Computed values

We ran r²SCAN on the yttrium aluminum nitride YAlN₂ (space group #156) and found that its conduction-band effective mass is 0.27 m0.
We ran PET-OMAD-S (machine-learned potential) on fluorite-type BaCl₂ (remark: without LO-TO splitting) and found that its top zone-centre optical mode is 158 cm^-1.
We ran PBE on hexagonal close-packed Mg (biaxially strained by +3% in the (10-10) plane) and found that its density of states within about 0.2 eV of the Fermi energy is 0.413 states/eV per atom, its direction-averaged Drude plasma frequency is 7.908 eV, its ρ_0λ averaged over transport directions is 9.631 10⁻¹⁶ Ω m² and its mean biaxial stress (tension positive) is 1.435 GPa.
We ran PET-OMAD-S (machine-learned potential) on the potassium lithium selenide KLiSe (space group #129) and found that its bulk elastic modulus is 25 GPa.
When NbGeSb (space group #129) is calculated with LDA, the calculated band gap is 0.0 eV.
We ran PET-OMAD-S (machine-learned potential) on the lutetium zirconium boride LuZr₂B₆ (space group #166) and found that its heat of formation is -0.9 eV/atom.
When zinc-blende GaSb is calculated with PET-OMAD-S (machine-learned potential), the atomic volume is 29 A^3/atom.
We ran PET-OMAD-S (machine-learned potential) on B₂AlAs₃ (space group #119) and found that its elastic stiffness coefficient c44 is 75.72 GPa, its Poisson's ratio ν_H in the Hill approximation is 0.253, its H_V (empirical estimate) is 9.372 GPa, its longitudinal wave velocity of the polycrystalline aggregate is 6.380 km/s, its polycrystalline transverse sound velocity is 3.670 km/s and its Debye temperature Θ_D from the average sound velocity is 477.4 K.
When Hg₂STe (space group #115) is calculated with PBEsol, the crystal density is 7.776 g/cm³, the average nearest-neighbor distance is 2.642 Å, the lattice parameter along the a axis is 4.397 Å, the c-axis lattice parameter is 6.194 Å and the mean bond length between the Hg site and its 4 nearest neighbours is 2.693 Å.
When ScAg₂Al intermetallic (space group #225) is calculated with LDA (VWN)+SOC, the density of states within about 0.2 eV of the Fermi energy is 0.407 states/eV per atom and the mean Fermi speed is 5.967 10⁵ m/s.
We ran r²SCAN on the magnesium mercury sulfide MgHgS₂ (space group #115) (biaxially strained by +1% in the (001) plane) and found that its atomic volume is 24 A^3/atom.
When L12 LaPd₃ (biaxially strained by -3.6% in the (001) plane) is calculated with r²SCAN, the atomic volume is 18 A^3/atom. In the lab, unstrained LaPd3 (Pm-3m) shows a volume of 18.89 Å³/atom (diffraction).
We ran PET-OMAD-S (machine-learned potential) on CaSi2 (space group I41/amd) and found that its elastic stiffness coefficient c44 is 39.37 GPa, its Poisson's ratio ν_H in the Hill approximation is 0.241, its longitudinal wave velocity of the polycrystalline aggregate is 6.612 km/s, its polycrystalline transverse sound velocity is 3.861 km/s and its Debye temperature Θ_D from the average sound velocity is 470.1 K.
We ran r²SCAN on the hafnium vanadium niobium nitride HfVNb₂N₄ (space group #187) and found that its elastic stiffness coefficient c33 is 655.0 GPa, its elastic stiffness coefficient c44 is 153.0 GPa, its Poisson's ratio ν_H in the Hill approximation is 0.250, its longitudinal wave velocity of the polycrystalline aggregate is 7.705 km/s, its polycrystalline transverse sound velocity is 4.448 km/s and its Debye temperature Θ_D from the average sound velocity is 674.2 K.
When cubic LaH₂ (biaxially strained by +3% in the (001) plane) is calculated with LDA, the lowest Γ-point phonon frequency excluding acoustic modes (imaginary reported as negative) is 825.8 cm^-1.
We ran r²SCAN on hcp Ag (pressurized to 4.5 GPa) and found that its phonon-limited in-plane resistivity ρ_ab at 300 K is 1.675 uOhm cm, its phonon-limited electrical resistivity ρ_c at 300 K is 1.677 uOhm cm, its electron-phonon coupling strength λ is 0.132 and its electronic mean free path at T = 300 K is 51.55 nm. In the lab, Ag (Fm-3m) at ambient pressure shows a resistivity of 1.59 μΩ cm (DC) and an electron–phonon coupling constant of 0.13 (recommended thermodynamic lambda). In the lab, Ag (cubic, Fm-3m) at ambient pressure shows a resistivity of 1.59 μΩ cm (293 K).